{"compound": "γ-CuBr", "space_group": "F-43m", "system": "+1% uniaxial strain along [111]", "method": "PBE+D3(BJ)", "energy relative to the unstrained cell [meV/atom]": 0.257, "uniaxial stress, positive in tension [GPa]": 0.356}
{"compound": "HfTi3Si4", "space_group": "Pm, No. 6", "system": "+1% biaxial strain in the (001) plane", "method": "PBEsol", "lattice constant a [Å]": 5.086, "lattice constant b [Å]": 3.690, "lattice constant c [Å]": 6.508, "density [g/cm³]": 5.906, "mean distance to the nearest neighbour [Å]": 2.506, "shortest distance from Ti to its first shell of neighbours [Å]": 2.554}
{"compound": "GeSi11", "space_group": "C2, No. 5", "system": "+0.75% shear strain between [100] and [010]", "method": "LDA", "hole mass (harmonic mean over directions) [m_e]": 0.216, "energy relative to the unstrained cell [meV/atom]": 0.264, "shear stress [GPa]": 0.562}
{"compound": "MoVS4", "space_group": "P-6m2", "system": "+1% biaxial strain in the (0001) plane, other dimensions held", "method": "PBE+D3(BJ)", "density of states within about 0.2 eV of the Fermi level [states/eV per atom]": 0.293, "spin polarisation near the Fermi level [%]": -44.68, "largest spin moment on one atom [μB]": 0.708}
{"compound": "MgNb2O5", "space_group": "Cmcm, No. 63", "method": "SevenNet-l3i5 (machine-learned potential)", "volume [Å³ per atom]": 12.7}
{"compound": "WNb", "space_group": "Pm-3m", "system": "at 4 GPa", "method": "vdW-DF-cx", "density of states within about 0.2 eV of the Fermi level [states/eV per atom]": 0.576, "mean Fermi velocity [10⁵ m/s]": 8.327}
{"compound": "Dy2VSe5", "space_group": "Pbam, No. 55", "method": "PBE", "volume [Å³ per atom]": 22.5}
{"compound": "B2NP", "space_group": "Cmm2, No. 35", "method": "rSCAN", "calculated smallest direct gap [eV]": 1.105}
{"compound": "CdZnTe2", "space_group": "R3m, No. 160", "system": "-1.2% biaxial strain in the (0001) plane", "method": "revTPSS", "hole mass (harmonic mean over directions) [m_e]": 0.191}
{"compound": "Co2NiIn", "space_group": "I4/mmm, No. 139", "method": "PET-OMat-S (machine-learned potential)", "lowest optical phonon at the zone centre (negative if imaginary) [cm⁻¹]": 130.7}
{"compound": "Pd5IrGeSi2", "space_group": "Amm2, No. 38", "system": "+1.5% biaxial strain in the (010) plane", "method": "PBE", "volume [Å³ per atom]": 15.1}
{"compound": "ZrTi3O8", "space_group": "P-4m2, No. 115", "system": "-1.2% biaxial strain in the (001) plane", "method": "PET-MAD-S 1.6+D3(BJ) (machine-learned potential)", "energy relative to the unstrained cell [meV/atom]": 3.025, "mean in-plane stress, positive in tension [GPa]": -3.360}
{"compound": "rock-salt TlBr", "space_group": "Fm-3m", "system": "+2.4% uniaxial strain along [001]", "method": "HSE06@PBE", "calculated band gap [eV]": 2.57, "observed": "unstrained TlBr (Pm-3m): band gap 2.68 eV"}
{"compound": "Co4NiSi10", "space_group": "R-3m, No. 166", "method": "SevenNet-0 (machine-learned potential)", "energy of formation [eV per atom]": -0.46}
{"compound": "B2 IrAl", "system": "at 2 GPa", "method": "PBE", "remark": "doubtful", "density of states within about 0.2 eV of the Fermi level [states/eV per atom]": 0.247}
{"compound": "TaNbCN", "space_group": "P31m", "method": "PBEsol", "volume [Å³ per atom]": 11.0}